Computed values

compound, symmetry, system, functional, calculated band-gap energy [eV], measured
Ta2Mo, C2/m, "(100) facet, 16.0 Å film", DFT (PBEsol), 0.00, -
double perovskite Ba2MgMoO6, -, -, HSE06 hybrid DFT, 3.57, "band gap = 2.7 eV (powder, diffuse reflectance)"
FePd2Cu, I4/mmm, "(100) facet, 9.7 Å film", HSE06 hybrid DFT, 0.00, -
Zr8Sn, -, "(110)-oriented film, about 14 Å thick ({100} on the underlying cubic axes), with Ti for the outermost Zr", HSEsol, 0.00, -
Cr3Fe3GeAs2, P-62m, "(10-10) facet, 10.2 Å film", HSE06 hybrid DFT, 0.00, -
In5N3P2, R3m, -, DFT (PBEsol), 0.00, -
LaRhPdIn2, P4/nmm, "(100) facet, 4.5 Å film", HSE06 hybrid DFT, 0.00, -
CsAuTe, Pmma, "(001) facet, 7.3 Å film", HSE06 hybrid DFT, 1.94, -
ScGeSe, P4/nmm, "(100) surface, 9.2 Å film", r²SCAN+rVV10, 0.00, -
CaZnAsH, Cmc2_1, -, GW (G₀W₀@PBEsol), 1.66, -
AuBO2, C2/c, -, HSE06+D3, 3.10, -
Sr2ZnNAs, P21/m, -, PBEsol+U, 0.72, -
MgZn2Se3, I-4m2, "(100) facet, 4.0 Å film", HSE06 hybrid DFT, 3.54, -
RhPt2B, Pmmn, "(100) facet, 6.9 Å film", HSE12s, 0.00, -
Y2CuGa, -, "(110) film, about 7 Å thick, with Au for the outermost Ga", DFT (PBEsol), 0.00, -
CrTiSiN, R3m, "(11-20) surface, 7.2 Å film", HSE06 hybrid DFT, 0.00, -
SrAl2Te4, P4/nbm, "(100) surface, 12.3 Å film", HSE06 hybrid DFT, 2.58, -
AsS2, C2, -, HISS, 3.12, -
Sr3Cu2Ga7, C2/m, -, r²SCAN+rVV10, 0.00, -
ThSi2-type uranium disilicide, -, -, r²SCAN+SOC, 0.00, -
CdHg4S2Se3, Imm2, "(100) facet, 8.5 Å film", HSE06 hybrid DFT, 1.44, -
NbWMo3, I4mm, "(100) facet, 6.3 Å film", HSE06 hybrid DFT, 0.00, -
Ca4BiTe2I, I4/mmm, -, HSE06 hybrid DFT, 1.74, -
PdNb2S4Se2, C2/m, "freestanding sheet, 1 layer", HSE06+D3(BJ), 0.00, -
Co2PdPtNi5, Cm, -, DFT-LDA, 0.00, -
GdHg, Pm-3m, "(110) surface, 7.8 Å film", r2SCAN meta-GGA, 0.00, -
CsK2Br3, Immm, "(010) surface, 6.9 Å film", HISS, 5.87, -
Sc4HfRu, P4/mmm, "(110) facet, 4.5 Å film", HSE06 hybrid DFT, 0.00, -
InGa3AsSb3, R3m, "(11-20) surface, 6.5 Å film", HISS, 0.81, -
HfSn2Se6, R-3, "freestanding sheet, 2 layers", HSE06+D3, 1.14, -
CdZn4SSe4, I-4m2, "(100) facet, 4.0 Å film", HSE06 hybrid DFT, 3.04, -
Co2ZnGe, P4/mmm, "(110) surface, 6.0 Å film", HSE06 hybrid DFT, 0.00, -